HSE06+D3 predicts that B1 Cl1 Se1 (Amm2) has a calculated bandgap energy of 2.95 eV.
OFR2 predicts that ordered Sr2Sb0.5As0.5 (Cmcm) has a volume per atom of 34.3 Å^3/atom.
DFT (r2SCAN) predicts that LuAlSi (Cmcm) has a λ of 0.269 and an average distance an electron travels between collisions at 300 K of 14.32 nm.
DFT (PBEsol) gives Ga1 Si1 Ti1 (Cmcm) (under uniaxial strain of +0.8% in the [010] direction) a volume per atom of 14.8 Å^3/atom.
DFT (r2SCAN) predicts that MgCu2SiSeTe3 (Cm) (+2.25% biaxial strain in the (001) plane) (remark: without LO-TO splitting) has a top zone-centre optical mode of 360 cm⁻¹.
r2SCAN+SOC gives Cd3STe2 (P63mc) a volume per atom of 31.8 Å^3/atom.
DFT (r2SCAN) predicts that As3 Ga6 N2 P1 (P3m1) has a volume per atom of 18.3 Å^3/atom.
DFT (PBEsol) gives Ag2 Be1 Se4 Ti1 (I-42m) (fixed BeAg2TiS4 cell) a calculated Eg^dir of 0.946 eV.
PET-MAD-S 1.6 (machine-learned potential) predicts that SrCuSn (P63/mmc) (remark: without LO-TO splitting) has a top zone-centre optical mode of 183 cm⁻¹.
DFT (r2SCAN) gives Cd3 Sn1 Te4 (I-42m) a formation energy per atom of -0.39 eV per atom.
DFT (r2SCAN) gives Al1 Mg4 Nb1 O8 (F-43m) an a of 8.348 Å, a D_calc of 3.940 g/cm^3 and a mean nearest-neighbour (NN) spacing of 1.895 Å.
CHGNet 0.3.0+D3(BJ) (machine-learned potential) gives orthorhombic perovskite yttrium indium oxide (-1.5% equibiaxial strain in (001)) (remark: without LO-TO splitting) a top zone-centre optical mode of 603 cm⁻¹. Experimentally, unstrained YInO3 (P63cm) has a highest zone-centre phonon of 611 cm⁻¹ (powder, 295 K, Raman).
MACE-MPA-0 (machine-learned potential) predicts that O6 Pd1 Pt2 Rh3 (C2/m) has a volume per atom of 12.5 Å^3/atom.
DFT (r2SCAN) gives ordered Cs0.5K0.5Br (R-3m) a static εr of 5.1.
rVV10 predicts that Mo1 S2 Te2 Zr1 (P3m1) (remark: without LO-TO splitting) has a top zone-centre optical mode of 354 cm⁻¹.
DFT (PBEsol) predicts that Pt1 V7 (Im-3m) has a bulk modulus of 221 GPa.
optB86b-vdW gives Fr1 Ga1 S2 (C2/c) a calculated bandgap energy of 2.96 eV.
rev-vdW-DF2 predicts that P2 Te1 Zn1 (R3m) has a lowest optical phonon frequency at Γ (imaginary shown as negative) of 86.75 cm⁻¹.
DFT (r2SCAN) predicts that Ag1 Cl5 Li4 (R3m) (under uniaxial strain of -2% in the [1-100] direction) has a lowest optical phonon frequency at Γ (imaginary shown as negative) of 18.41 cm⁻¹, an average high-frequency dielectric constant of 2.623 and a n_avg (long-wavelength limit, mean over directions) of 1.620.
r2SCAN-L predicts that N1 Ni2 Si2 Sr1 (I4/mmm) (under uniaxial strain of +2% in the [100] direction) has a volume per atom of 14.7 Å^3/atom.
DFT-LDA predicts that Ba2AuCu (R3m) (remark: doubtful: it includes the strain energy of another functional's geometry) has a formation energy per atom of -0.31 eV per atom.
hybrid DFT (HSE06) predicts that NaKSe (P4/nmm) has a D_calc of 2.498 g/cm^3, a mean nearest-neighbour (NN) spacing of 2.937 Å, an a of 4.812 Å, a lattice parameter c of 8.101 Å and a mean distance between the potassium site and the 4 closest atoms of 3.208 Å.
AFQMC gives NiAs-type BaO (P63/mmc) a cohesive energy (E_coh) of 5.072 eV per atom. In the lab, BaO (Fm-3m) shows a cohesive energy of 983 kJ/mol (298.15 K, enthalpy of atomisation at 298 K).
DFT (PBEsol) predicts that Se4 Ta1 (P4/mcc) (remark: doubtful) has a D(E) averaged from about 0.2 eV below to about 0.2 eV above EF of 0.281 states/eV per atom.
DFT (PBEsol) gives CuInSe2 (copper indium diselenide) (P3m1) a bulk modulus of 60 GPa. In the lab, CuInSe2 (I-42d) shows a bulk modulus of 75 GPa.
hybrid DFT (HSE06) predicts that hexagonal cadmium telluride (at p = 8 GPa) has a volume per atom of 30.6 Å^3/atom. In the lab, CdTe (F-43m) at ambient pressure shows a volume of 34.01 Å³/atom (diffraction).
DFT (r2SCAN) gives Ba1 Br2 Cd1 O2 Pb1 (Cm) a lowest optical phonon frequency at Γ (imaginary shown as negative) of 54.17 cm⁻¹, an average high-frequency dielectric constant of 4.185 and a n_avg (long-wavelength limit, mean over directions) of 2.046.
DD-r2SCANH gives Br1 Fr6 I1 Se2 (P-6m2) (+2% equibiaxial strain in (0001)) a calculated bandgap energy of 3.14 eV.
r2SCANh gives Hg1 Pt1 S2 (P3m1) a calculated bandgap energy of 1.25 eV.
DFT (r2SCAN) gives Pb3O4 (red lead) (Pbam) (under uniaxial strain of +4.5% in the [010] direction) a calculated bandgap energy of 1.28 eV. In experiments on unstrained Pb3O4 (red lead, P42/mbc), the band gap is 2.14 eV.
MACE-MPA-0 (machine-learned potential) predicts that C1 Ge3 Si2 (Imm2) (+1% equibiaxial strain in (001)) has an E_strain of 0.969 meV per atom and an avg. in-plane stress (+ = tension) of 0.869 GPa.
DFT (PBEsol) gives Cd2 Mg1 S2 Te1 (Imm2) an a of 4.247 Å, a b lattice parameter of 12.72 Å, a lattice parameter c of 5.985 Å, a D_calc of 4.528 g/cm^3, a mean nearest-neighbour (NN) spacing of 2.524 Å and a mean separation ⟨d⟩ between sulfur and its 4 closest neighbors of 2.518 Å.